Compound	Symmetry	System	measured	Functional	Result
monoclinic ZrTi$_{3}$Si$_{3}$Ge	Pm, monoclinic	-1.5% biaxial strain in the (001) plane	-	DFT-PBE	lattice parameter along the a axis 5.052 Å; lattice parameter b 3.660 Å; c-axis lattice parameter 6.810 Å; mass density 5.166 g/cc; average nearest-neighbor distance 2.521 Å; shortest center-to-vertex distance in the Ge coordination polyhedron 2.494 Å
trigonal Ba$_{3}$CdTa$_{2}$O$_{9}$	P$\bar{3}$m1, trigonal	-0.75% biaxial strain in the (0001) plane	unstrained Ba3CdTa2O9 (P-3m1): a = 5.88, c = 7.21 Å (powder XRD)	DFT-PBE	lattice parameter along the a axis 5.906 Å; c-axis lattice parameter 7.403 Å; mass density 7.652 g/cc; average nearest-neighbor distance 2.193 Å; shortest center-to-vertex distance in the Ba coordination polyhedron 2.929 Å; distance from barium to the furthest atom in its first coordination sphere 3.066 Å